Computed values

According to rVV10, a neutral tungsten-on-selenium antisite defect (W_Se) (next to 3 Nb) in NbWSe4 in P-6m2, No. 187 (supercell size: 24 atoms, reference: pure elements) has a formation energy of 4.23 eV.
At the optB88-vdW level, a (10-10) slab of platinum diantimonide in P-3m1, No. 164 (10.4 Å slab) shows a work function of 4.63 eV.
At the GGA-PBEsol level, the (100) surface of BaSrTiO4 in I4mm (5.9 Å film) shows an electron affinity of 1.86 eV.
According to r²SCAN, the (110) surface of chalcopyrite CuInSe2 in I-42d (8.3 Å film) (remark: doubtful: it includes the strain energy of another functional's geometry) has a surface energy of 0.41 J/m².
At the MACE-MPA-0 (machine-learned potential) level, a neutral gallium-on-antimony antisite defect (Ga_Sb) (site 1 of 2) in Ga4PAsSb2 in P1, No. 1 (supercell size: 32 atoms, reference: pure elements) shows a formation energy of 0.63 eV.
According to AM05, a neutral missing silicon atom (V_Si) (next to 4 Si) in disilicon carbide in Imm2, No. 44 (silicon-rich, 30 atoms/cell) (remark: doubtful: it includes the strain energy of another functional's geometry) has a formation energy of 0.83 eV.
According to GGA-PBE, a neutral missing zinc atom (V_Zn) (site 1 of 2) in ordered Cd0.5Zn0.5Te in P1, No. 1 (supercell size: 32 atoms, reference: pure elements) (remark: doubtful: it includes the strain energy of another functional's geometry) has a formation energy of 2.02 eV.
According to LDA, the (010) surface of ZrTi2N3 in Immm (8.8 Å film) has a work function of 3.08 eV.
At the PW91 level, a (10-10) slab of rubidium graphite in P6/mmm, No. 191 (17.1 Å slab) shows a work function of 2.47 eV.
In the lab, bulk GaP0.5As0.5 (alloy, F-43m) shows a band gap of 2.0 eV (300 K). According to HSE06@PBE, a (11-20) slab of CuPt-ordered GaP0.5As0.5 (7.8 Å slab) has a theoretical band gap of 1.71 eV.
According to GGA-PBEsol, a (110) film of gallium antimonide (≈9 Å thick, Sb → As substitution at the outermost Sb sites) has an electron affinity of 4.16 eV.
According to MACE-MPA-0 (machine-learned potential), NbVCO in R3m, No. 160 (remark: doubtful: it relaxed to a cell whose proportions differ from the given one's by over 8%) has a lowest optical phonon at the zone centre (negative if imaginary) of 118.9 cm⁻¹.
At the PET-OMAD-S (machine-learned potential) level, NaAgCl2 in P4/mmm shows a bulk modulus of 42 GPa.
At the GLLB-SC level, ZrSnSe4 in P-3m1, No. 164 shows a theoretical widest gap near the Fermi level of 0.683 eV and a theoretical gap between filled and empty levels of 0.683 eV.
At the GGA-PBE level, Mn3Pd3Si2Ge in P-6 shows a density of states within about 0.4 eV of the Fermi level of 0.442 states/eV per atom, a spin polarisation near the Fermi level of -53.70 % and a largest spin moment on one atom of 3.068 μB.
According to LDA, a (110) slab of LaLuN2 in P4/mmm, No. 123 (12.4 Å slab) (remark: doubtful: the k-points may have missed a band edge, or a crossing of bands) has an ionization energy of 2.95 eV.
At the GGA-PBEsol level, a neutral missing tellurium atom (V_Te) (next to 2 In and 1 Sb) in a sheet of InSbTe3 (supercell size: 20 atoms, reference: pure elements) shows a formation energy of 1.11 eV.
At the GGA-PBEsol level, TaRu2Al in P4/mmm, No. 123 shows a formation energy of -0.64 eV per atom.
At the r²SCAN level, a substitutional bismuth impurity at the antimony site (Bi_Sb) (site 1 of 2) in GST-225 in Cm, No. 8 (sublattice concentration 1/8) shows a substitution energy of -0.23 eV.
At the GGA-PBEsol level, ScLaBiFeO6 in R3 (remark: not the ground state) shows a shear modulus (Hill average) of 57.64 GPa, a Young's modulus (Hill average) of 149.1 GPa, an elastic constant C11 of 253.5 GPa, an elastic constant C12 of 123.8 GPa, an elastic constant C13 of 71.00 GPa and an elastic constant C33 of 130.8 GPa.
According to HSEsol, a (100) slab of ordered AlP0.5As0.5 in Pmn21, No. 31 (3.9 Å slab) has a theoretical band gap of 2.77 eV.
According to GGA-PBE, a sheet of GeSb2Se2Te2 (remark: doubtful) has an ionization energy of 5.79 eV.
At the PET-OMat-S (machine-learned potential) level, the (10-11) surface of Mo2N in R-3m (4.9 Å film) shows a surface energy of 1.96 J/m².
At the LDA level, a substitutional tin impurity at the tantalum site (Sn_Ta) (site 2 of 2) in Ta2Nb4C3 in Cm, No. 8 (sublattice concentration 1/6) shows a lattice constant a of 11.22 Å, a lattice constant b of 3.093 Å, a lattice constant c of 7.281 Å, a mean distance from the doped site to its 3 nearest neighbours of 2.414 Å and a change in volume per atom of 0.827 %.
At the LDA level, a neutral missing silicon atom (V_Si) (site 1 of 2) in ordered Ge1.5Si1.5N4 in C2, No. 5 (supercell of 28 atoms) shows a net spin moment of the cell of 4 μB and a largest spin moment on one atom of 0.262 μB.
At the HSE06 level, a (100) slab of Al3As2Sb in Imm2, No. 44 (6.2 Å slab) shows a theoretical smallest direct gap of 0.924 eV.
In experiments on HfN (Fm-3m), the volume is 11.53 Å³/atom (diffraction). According to GGA-PBE, hafnium mononitride in P63/mmc, No. 194 has a volume of 11.7 Å³ per atom.
According to GGA-PBE, SrTaO3 in R-3m, No. 166 has a density of states within about 0.4 eV of the Fermi level of 0.224 states/eV per atom.
According to r²SCAN, Cs5Rb6NaO12 in Pmm2, No. 25 has a volume of 23.6 Å³ per atom.
At the LDA level, a (100) slab of Ru2IrCo in I4/mmm, No. 139 (7.4 Å slab) (remark: doubtful: it includes the strain energy of another functional's geometry) shows a surface energy of 3.64 J/m².
According to PBE+D3(BJ), a sheet of BiSbTe3 in R3m, No. 160 (number of layers: 1) (remark: doubtful) has an ionization energy of 5.10 eV.
In experiments on WC (P-6m2), the mean surface energy is 2.8 J/m². According to MACE-MPA-0 (machine-learned potential), a (10-10) slab of tungsten carbide in P63/mmc, No. 194 (10.1 Å slab) has a surface energy of 3.18 J/m².